{"compound": "CsN2", "space_group": "I4/mmm", "method": "PBEsol+D3(BJ)", "density of states N(E) averaged over approximately EF ± 0.2 eV [states/eV per atom]": 0.590, "avg. Fermi velocity vF [10⁵ m/s]": 4.024}
{"compound": "tantalum(IV) selenide", "system": "2D sheet", "method": "DFT-LDA", "density of states N(E) averaged over approximately EF ± 0.2 eV [states/eV per atom]": 0.614}
{"compound": "platinum palladium silicide PtPdSi2", "space_group": "Pmc21", "system": "+2% strain applied along the [001] axis", "method": "GGA-PBEsol", "density of states N(E) averaged over approximately EF ± 0.2 eV [states/eV per atom]": 0.245, "strain energy [meV/atom]": 3.474, "uniaxial stress (tension positive) [GPa]": 3.679}
{"compound": "HfTa2 intermetallic", "space_group": "Fd-3m", "method": "WC", "density of states N(E) averaged over approximately EF ± 0.2 eV [states/eV per atom]": 2.053}
{"compound": "iron rhodium germanide FeRhGe", "space_group": "P-62m", "method": "BLYP", "density of states N(E) averaged over approximately EF ± 0.2 eV [states/eV per atom]": 0.735, "spin polarization around the Fermi energy [%]": -56.33, "maximum site-projected spin moment [μ_B]": 2.634}
{"compound": "MgCu intermetallic", "space_group": "P4mm", "method": "vdW-DF2", "remark": "doubtful", "density of states N(E) averaged over approximately EF ± 0.2 eV [states/eV per atom]": 0.328}
{"compound": "Rb2BiPb3", "space_group": "R-3m", "method": "GGA-PBEsol", "remark": "doubtful", "density of states N(E) averaged over approximately EF ± 0.2 eV [states/eV per atom]": 0.512}
{"compound": "SrRuO3", "space_group": "I4/mcm", "system": "+2.25% biaxial strain in the (001) plane", "method": "GGA-PBEsol", "density of states N(E) averaged over approximately EF ± 0.2 eV [states/eV per atom]": 0.763, "spin polarization around the Fermi energy [%]": -25.86, "maximum site-projected spin moment [μ_B]": 0.456, "strain energy [meV/atom]": 9.222, "mean biaxial stress (tension positive) [GPa]": 3.185, "experiment": "unstrained SrRuO3 (Pnma): ordered moment 1.4 μB (for Ru, neutron powder diffraction)"}
{"compound": "CHfNTa", "space_group": "R3m", "system": "cell parameters taken from TaNbCN", "method": "DFT-LDA", "density of states N(E) averaged over approximately EF ± 0.2 eV [states/eV per atom]": 0.275, "avg. Fermi velocity vF [10⁵ m/s]": 8.238}
{"compound": "iron cobalt boride FeCoB2", "space_group": "P21/m", "system": "under +3.6% shear between [100] and [010]", "method": "GGA-PBEsol", "density of states N(E) averaged over approximately EF ± 0.2 eV [states/eV per atom]": 0.662, "spin polarization around the Fermi energy [%]": -66.83, "maximum site-projected spin moment [μ_B]": 0.976, "strain energy [meV/atom]": 6.035, "shearing stress [GPa]": 7.116}
{"compound": "niobium rhenium telluride NbReTe4", "space_group": "P-6m2", "method": "GGA-PBE", "density of states N(E) averaged over approximately EF ± 0.2 eV [states/eV per atom]": 0.811}
{"compound": "C2HfN3Nb4", "space_group": "R3m", "method": "WC", "density of states N(E) averaged over approximately EF ± 0.2 eV [states/eV per atom]": 0.390}
{"compound": "tantalum lead selenide TaPbSe2", "space_group": "P-6m2", "system": "under +6.75% shear between [0001] and [1-100]", "method": "GGA-PBE", "density of states N(E) averaged over approximately EF ± 0.2 eV [states/eV per atom]": 0.447, "avg. Fermi velocity vF [10⁵ m/s]": 4.851, "strain energy [meV/atom]": 2.460, "shearing stress [GPa]": 0.472}
{"compound": "LiInAuSn", "space_group": "F-43m", "method": "DFT-LDA", "density of states N(E) averaged over approximately EF ± 0.2 eV [states/eV per atom]": 0.437, "avg. Fermi velocity vF [10⁵ m/s]": 8.760}
{"compound": "face-centered cubic metallic silver", "method": "GGA-PBEsol", "density of states N(E) averaged over approximately EF ± 0.2 eV [states/eV per atom]": 0.262, "avg. Fermi velocity vF [10⁵ m/s]": 14.19, "Voigt–Reuss–Hill shear modulus [GPa]": 36.09, "modulus of elasticity (Hill average) [GPa]": 98.38, "Poisson's ratio νH in the Hill approximation": 0.363, "polycrystalline longitudinal sound velocity [km s⁻¹]": 3.949, "experiment": "shear modulus 30.3 GPa (293 K, isotropic aggregate), Young's modulus 82.7 GPa (fcc), Poisson's ratio 0.37 (fcc), longitudinal speed of sound 3.78 km/s"}
{"compound": "TiTa3 intermetallic", "space_group": "R-3m", "system": "cell parameters taken from TiMo3", "method": "revTPSS", "density of states N(E) averaged over approximately EF ± 0.2 eV [states/eV per atom]": 1.359, "avg. Fermi velocity vF [10⁵ m/s]": 4.563}
{"compound": "Ni3Au2Cd3", "space_group": "Pmmm", "system": "+2.25% shear strain between [100] and [001]", "method": "r²SCAN", "density of states N(E) averaged over approximately EF ± 0.2 eV [states/eV per atom]": 0.391}
{"compound": "La2FeTiS6", "space_group": "Fm-3m", "system": "at 4.5 GPa", "method": "GGA-PBE", "remark": "doubtful", "density of states N(E) averaged over approximately EF ± 0.2 eV [states/eV per atom]": 0.206}
{"compound": "L12 MnZn3", "space_group": "Pm-3m", "method": "GGA-PBEsol", "remark": "not the ground state", "density of states N(E) averaged over approximately EF ± 0.2 eV [states/eV per atom]": 0.539, "avg. Fermi velocity vF [10⁵ m/s]": 4.669, "spin polarization around the Fermi energy [%]": -8.94, "maximum site-projected spin moment [μ_B]": 2.471, "experiment": "MnZn3 (α): ordered moment 2.5 μB (for Mn, neutron diffraction)"}
{"compound": "Ag3CuNi2Sn2", "space_group": "Amm2", "method": "GGA-PBE", "remark": "doubtful", "density of states N(E) averaged over approximately EF ± 0.2 eV [states/eV per atom]": 0.444}
{"compound": "Ga3PBiSb", "space_group": "P3m1", "method": "r²SCAN", "density of states N(E) averaged over approximately EF ± 0.2 eV [states/eV per atom]": 0.078}
{"compound": "MnFe3Pt4 intermetallic", "space_group": "I4/mmm", "method": "GGA-PBE", "remark": "not the ground state", "density of states N(E) averaged over approximately EF ± 0.2 eV [states/eV per atom]": 0.908, "spin polarization around the Fermi energy [%]": -37.83, "maximum site-projected spin moment [μ_B]": 3.441}
{"compound": "α′-Ag3In", "space_group": "Pm-3m", "system": "(110)-plane biaxial strain: +1.5%", "method": "GGA-PBE", "density of states N(E) averaged over approximately EF ± 0.2 eV [states/eV per atom]": 0.290, "avg. Fermi velocity vF [10⁵ m/s]": 12.28}
{"compound": "tantalum rhenium selenide TaReSe4", "space_group": "P-6m2", "method": "PBE+D3(BJ)", "density of states N(E) averaged over approximately EF ± 0.2 eV [states/eV per atom]": 0.775}
{"compound": "BeHg2 intermetallic", "space_group": "Amm2", "system": "cell parameters taken from BeZn2", "method": "GGA-PBE", "density of states N(E) averaged over approximately EF ± 0.2 eV [states/eV per atom]": 0.191}
{"compound": "CoGe2Ni3Si2", "space_group": "Pm", "system": "(010)-plane biaxial strain: +1.6%, cell clamped out of plane", "method": "GGA-PBE", "density of states N(E) averaged over approximately EF ± 0.2 eV [states/eV per atom]": 0.318, "strain energy [meV/atom]": 6.399, "mean biaxial stress (tension positive) [GPa]": 4.950}
{"compound": "Zn4ZrP2As2", "space_group": "P4/mmm", "method": "DFT-LDA", "density of states N(E) averaged over approximately EF ± 0.2 eV [states/eV per atom]": 0.173}
{"compound": "TiNb3Ru4 intermetallic", "space_group": "Cmmm", "method": "SCAN", "density of states N(E) averaged over approximately EF ± 0.2 eV [states/eV per atom]": 0.967}
{"compound": "Zr3W3Zn4 intermetallic", "space_group": "Amm2", "method": "GGA-PBE", "density of states N(E) averaged over approximately EF ± 0.2 eV [states/eV per atom]": 0.997}
{"compound": "Na2Mg5Sn3 intermetallic", "space_group": "I4/mmm", "method": "DFT-LDA", "remark": "doubtful", "density of states N(E) averaged over approximately EF ± 0.2 eV [states/eV per atom]": 0.292}
{"compound": "ReSTe", "space_group": "R3m", "method": "PBE+D3(BJ)", "density of states N(E) averaged over approximately EF ± 0.2 eV [states/eV per atom]": 0.809, "avg. Fermi velocity vF [10⁵ m/s]": 2.923, "Voigt–Reuss–Hill shear modulus [GPa]": 23.52, "modulus of elasticity (Hill average) [GPa]": 61.69, "C11 [GPa]": 135.9, "C12 [GPa]": 18.69}
{"compound": "C40 tantalum disilicide", "space_group": "P6422", "system": "-1.5% strain applied along the [1-100] axis", "method": "r²SCAN", "density of states N(E) averaged over approximately EF ± 0.2 eV [states/eV per atom]": 0.337, "strain energy [meV/atom]": 3.917, "uniaxial stress (tension positive) [GPa]": -5.816}